DFT results

According to HSE06, CsRbCu<sub>2</sub>Hf<sub>2</sub>N<sub>4</sub> (space group I-42m, No. 121) has a theoretical band gap of 1.27 eV.
According to SevenNet-0 (machine-learned potential), a neutral oxygen vacancy (VO) (next to 3 Ga and 1 Mg) in MgZnGa<sub>4</sub>O<sub>8</sub> (space group F-43m, No. 216) (28 atoms per supercell, pure elements as reference) has a formation energy of 6.12 eV.
At the PBEsol level, the (110) face of delta′-dititanium nitride (7.3 Å thick layer) shows a density of states within about 0.2 eV of the Fermi level of 0.888 states/eV per atom.
At the PBEsol level, the (010) face of Sc<sub>3</sub>AlN<sub>4</sub> (space group C2/m, No. 12) (4.6 Å thick layer) shows a mean distance to the nearest neighbour of 2.014 Å, a distance between the film's outermost nuclei of 3.078 Å and a shortest distance between two atoms of 1.855 Å.
According to BLYP, an antimony-for-tin substitution (SbSn) (next to 1 Si and 3 Sn) in Sn<sub>2</sub>Si<sub>3</sub> (space group C2/m, No. 12) (1 in every 12 substituted) (remark: doubtful: it includes the strain energy of another functional's geometry) has a substitution energy of 0.34 eV.
According to LDA, SiGe3N4O2 (space group P1) has an electron effective mass of 0.39 electron masses.
According to LDA, a mercury-for-aluminum substitution (HgAl) (next to 6 Al and 6 Nb) in Ti<sub>3</sub>Nb<sub>3</sub>Al<sub>2</sub>C<sub>4</sub> (space group P3m1, No. 156) (dopant: Hg, 25%) has a density of states within about 0.4 eV of the Fermi level of 0.361 states/eV per atom.
At the PBEsol level, EuCoPdAl<sub>9</sub> (space group P-6m2, No. 187) shows a density of states within about 0.4 eV of the Fermi level of 0.536 states/eV per atom, a spin polarisation near the Fermi level of 46.64 % and a largest spin moment on one atom of 6.613 μB.
According to PET-MAD-S 1.6 (machine-learned potential), a neutral molybdenum vacancy (VMo) in MoWN<sub>2</sub> (space group P-6m2, No. 187) (32 atoms per supercell, pure elements as reference) has a formation energy of -1.16 eV.
At the PBE level, the (100) face of NiPt (space group C2/m, No. 12) (17.4 Å thick layer) shows a density of states within about 0.2 eV of the Fermi level of 1.550 states/eV per atom, a spin polarisation near the Fermi level of -63.49 % and a largest spin moment on one atom of 0.857 μB.
In experiments on MnCo2Ge (Fm-3m), the ordered moment is 3.25 μB (for Mn, XMCD). At the PBE level, Heusler MnCo<sub>2</sub>Ge shows a density of states within about 0.4 eV of the Fermi level of 0.387 states/eV per atom and a largest spin moment on one atom of 3.055 μB.
At the MS2 level, Al<sub>3</sub>InGaP<sub>3</sub>As<sub>2</sub> (space group Pm, No. 6) shows a theoretical band gap of 1.38 eV.
At the PBE+D3(BJ) level, Al<sub>2</sub>B<sub>2</sub>P<sub>3</sub>N (space group Imm2, No. 44) shows a density of 2.452 g/cm³, a mean distance to the nearest neighbour of 1.853 Å, a lattice constant a of 3.218 Å, a lattice constant b of 28.26 Å, a lattice constant c of 5.436 Å and a mean distance from N to its nearest neighbour of 1.488 Å.
At the AM05 level, a neutral germanium-on-tin antisite defect (GeSn) (next to 3 C and 1 Ge) in Sn<sub>2</sub>Si<sub>3</sub>C<sub>4</sub>Ge (space group Cm, No. 8) (supercell size: 30 atoms) shows a density of states within about 0.4 eV of the Fermi level of 0.139 states/eV per atom.
According to LDA, the neutral point defect Al_In in ordered In0.25Ga0.25Al0.5N (space group P-42m, #111) (vs. pure elements, 32 atoms/cell) (remark: doubtful: it includes the strain energy of another functional's geometry) has a formation energy of -3.05 eV.
In experiments on PdCoO2 (R-3m), the work function is 7.8 eV (single crystal, (0001) face, scanning tunnelling microscopy). At the LDA level, the (11-20) face of delafossite PdCoO<sub>2</sub> (4.2 Å thick layer) shows a work function of 5.03 eV.